First-principles data

WC gives Co2GaAl (space group P4/mmm) a density of states within about 0.2 eV of the Fermi level of 0.535 states/eV per atom and a mean Fermi velocity of 2.534 10⁵ m/s.

PBE+U gives Cs2Sb2Co2O7 (space group C2/m) a volume of 21.5 Å³/atom.

hybrid DFT (HSE06) predicts that Ge3TiO8 (space group P2/m) (on the lattice of Ge3SiO8) has a computed band gap of 3.34 eV.

SevenNet-0 (machine-learned potential) predicts that WMoSi4 (space group P2) has a volume of 13.6 Å³/atom.

optB86b-vdW gives YScN2 (space group P4/mmm) (+1.6% [110] uniaxial strain) a volume of 13.2 Å³/atom.

PET-MAD-S 1.6 (machine-learned potential) gives W2MoHfSi5 (space group Cm) a shear modulus (Hill average) of 92.82 GPa, a Young's modulus (Hill average) of 240.4 GPa, a Poisson's ratio (Hill average) of 0.295, a longitudinal speed of sound in a polycrystal of 5.674 km/s, a transverse speed of sound in a polycrystal of 3.060 km/s and an elastic Debye temperature of 416.4 K.

In experiments on CuAlO2 (P63/mmc), the volume is 9.99 Å³/atom (diffraction). rev-vdW-DF2 predicts that 2H-CuAlO2 (space group P63/mmc) has a volume of 10.2 Å³/atom.

MS2 gives TiVCu3Pb3 (space group P4mm) a density of states within about 0.2 eV of the Fermi level of 0.608 states/eV per atom, a spin polarisation near the Fermi level of 38.27 % and a largest spin moment on one atom of 2.140 μB.